Nb₅Bi in Cmmm by PBEsol → atomic volume 18.5 Å^3/atom
NiAs-type TiSe in P6₃/mmc, -2% biaxial strain in the (11-20) plane by LDA → density of states N(E) averaged over approximately EF ± 0.2 eV 0.689 states/eV per atom, strain energy 10.18 meV atom⁻¹, average of the two in-plane principal stresses (tension taken as positive) -5.161 GPa
FeSi₂ in Fm3̄m by AM05 → theoretical band gap 0.00 eV [experimental value: FeSi2 (orthorhombic β, Cmce): band gap = 0.85 eV (298 K, direct)]
Re₂Al in I4/mmm by r²SCAN → mass per unit volume 15.58 g/cm³, average nearest-neighbor distance ⟨dNN⟩ 2.630 Å, cell parameter a 2.983 Å, length of lattice vector c 9.569 Å, mean Re-site bond distance (CN = 13) 2.784 Å [experimental value: a = 2.98, c = 9.58 Å (powder)]
ZrPtGe in P2₁/m by PBEsol → ΔHf -0.60 eV/atom
pyrite-type PbO₂ by PBEsol → ΔHf -0.85 eV/atom [experimental value: PbO2 (plattnerite, P42/mnm): formation enthalpy = -277.4 kJ/mol (298.15 K)]
Co₄SiGe in Imma, on the lattice of Pd4SiGe by HSE06 → theoretical band gap 0.00 eV
Ti₃Te in Pm3̄n by r²SCAN → ΔHf -0.38 eV/atom
LiBrF4 in I-4 by PBEsol → effective mass of electrons 2.36 m0
Hf₂TiNbN₄ in P2/m by PBEsol → wavenumber of the lowest-lying optical phonon at the Brillouin zone centre (negative if imaginary) 90.64 cm-1
LiO in P42/mnm, at 5 GPa by HSE06 → cell parameter a 4.543 Å, length of lattice vector c 3.447 Å, mass per unit volume 2.142 g/cm³, average nearest-neighbor distance ⟨dNN⟩ 1.679 Å, shortest O nearest-neighbour distance 1.486 Å, first-shell O bond distance (max.) 1.486 Å [experimental value: LiO (P63/mmc) at ambient pressure: density = 2.31 g/cm³]
In2AuAg in Fm-3m, on the lattice of Mg2AuAg by LDA+SOC → theoretical band gap 0.00 eV